Computed values

Q: What does DFT-PBE give for MnPd2 in Pnma, no. 62?
A: The enthalpy of formation is -0.26 eV/atom.

Q: What does DFT-PBE give for KLiSO4 in P63?
A: The mass density is 2.27 g cm⁻³, the formation energy with respect to competing phases is -11 meV per atom and the cohesive energy per atom is 4.47 eV/atom.
As measured, it has a density of 2.393 g/cm³ (293 K).

Task: estimate the the Hubbard-I limit (on PBEsol, with multiplets scaled to measurement) result for EuTaO4 in C2/c.
Answer: CT energy (filled bands → 4f) 3.5 eV and lanthanide valence in the Hubbard-I approximation 3

Task: estimate the r²SCAN+rVV10 result for Br3KV in Pnma, no. 62.
Answer: volume 28.4 Å³ per atom

Q: What does DFT (r2SCAN) give for Cu9Li5S9 in P3m1, no. 156?
A: The volume is 15.4 Å³ per atom.

Q: What does r²SCANh give for Mg6Al2O9 in P-31m?
A: The net magnetization is 0.00 μB per atom.

Task: estimate the DFT (r2SCAN) result for Gd2ThSi6 in P6/mmm.
Answer: shear modulus of elasticity 33 GPa and elastic modulus 90 GPa

Q: What does r²SCAN+U give for O4TiV in Pc, no. 7?
A: The volume is 10.1 Å³ per atom.

Task: estimate the DFT (r2SCAN) result for As2Mn3Ni3Sb in I-4m2, no. 119.
Answer: mass density 7.30 g cm⁻³, formation energy with respect to competing phases 14 meV per atom, cohesive energy per atom 3.94 eV/atom and DOS at E_F 0.29 per eV per atom

Q: What does DFT (r2SCAN) give for Al2Cl8Cu in P21/c, no. 14?
A: The mass density is 2.19 g cm⁻³, the formation energy with respect to competing phases is 13 meV per atom and the cohesive energy per atom is 3.44 eV/atom.

Task: estimate the DFT-PBE result for LiOH·H2O in P2, no. 3 (compare: structure).
Answer: V_atom (PBE) 7.22 Å³ per atom and GGA-PBE formation energy E_form -1.185 eV/atom
As measured, LiH3O2 (C2/m) has a volume of 7.59 Å³/atom (diffraction). As measured, LiOH(H2O) (C2/m) has a formation enthalpy of -1.3643 eV/atom (single crystal, 298 K).

Q: What does r²SCAN+U give for Co2F5 in Immm, no. 71?
A: The enthalpy of formation is -2.17 eV/atom.

Task: estimate the DFT (r2SCAN) result for Rb2Na3(N3)5 in C2/m.
Answer: mass density 2.21 g cm⁻³ and cohesive energy per atom 3.96 eV/atom

Task: estimate the DFT (r2SCAN) result for Se2Ta3Ti in P4mm, no. 99.
Answer: net magnetization 0.00 μB per atom

Q: What does hybrid DFT (HSE06) give for BNa3O3 in P63/m, no. 176?
A: The computed minimum direct band gap is 4.45 eV.

Task: estimate the r²SCAN+rVV10 result for AuSTl in Cmcm, no. 63.
Answer: mass density 9.21 g cm⁻³, formation energy with respect to competing phases 44 meV per atom and cohesive energy per atom 3.35 eV/atom